Simulation summary

tetragonal CsSnBr₃ / revM11 / calculated band gap 5.67 eV
Pt₃Ni₂CuAl₆ in Cmmm, -2.25% biaxial strain in the (001) plane / PET-OMat-S (machine-learned potential) / V/N 13.6 Å³/atom
K2LiCrH6 in P-3m1 / MACE-MPA-0 (machine-learned potential) / bulk modulus B0 15 GPa
HfS₂ in R3̄m / HSE06 / calculated band gap 1.71 eV; vs experiment: HfS2 (hexagonal): band gap = 2.0 eV (indirect)
C₈H₂₀Cu₂I₂N₄S₄ in P1̄, +0.75% biaxial strain in the (010) plane / r²SCAN+D3(BJ) / V/N 12.2 Å³/atom; vs experiment: unstrained C8H20Cu2I2N4S4 (P-1): volume = 12.75 Å³/atom (296 K, diffraction)
SrGeP2O8 in C2/m, -1.2% biaxial strain in the (001) plane / DD-r²SCANH / calculated band gap 8.71 eV
CaZnSi in P6̄m2 / MACE-MPA-0 (machine-learned potential) / C44 30.36 GPa / νH 0.220 / aggregate compressional wave velocity VP 5.487 km s⁻¹ / isotropic aggregate VS 3.287 km s⁻¹ / θD from the mean sound velocity 389.2 K
CoCuAs in F4̄3m / r2SCAN / cell length a 5.485 angstrom / theoretical density 7.945 g/cm^3 / average nearest-neighbor distance 2.375 angstrom
Cs2MgZnAg2S4 in C222 / HSE06 / V/N 27.7 Å³/atom
LaLuAl2O6 in R32 / r²SCAN0 / calculated lowest direct bandgap 7.881 eV
FeAg₃F₇ in Cmmm / AM05 / DOS within ~0.4 eV of EF 0.559 states/eV per atom / electron spin polarization in an energy window around EF 31.39 % / max. atomic spin moment ms 3.992 μB
ordered Cd₀.₇₅Hg₀.₂₅S in Amm2, +1.5% biaxial strain in the (010) plane / AM05 / V/N 26.9 Å³/atom